DFT results

Al3As2Se (P-3m1, No. 164) by DFT-PBEsol => E_f -0.4 eV per atom
CaH2 (Fm-3m, No. 225) by DFT (LDA) => E_f -0.7 eV per atom; vs experiment: CaH2 (Pnma): formation enthalpy -181 kJ/mol, or -0.627 eV/atom
PtSn2NbTe8 (P3m1, No. 156) by rev-vdW-DF2 => E_f -0.2 eV per atom
CuIrNiAl (Pmmm) by DFT-HSE06 => E_f -0.4 eV per atom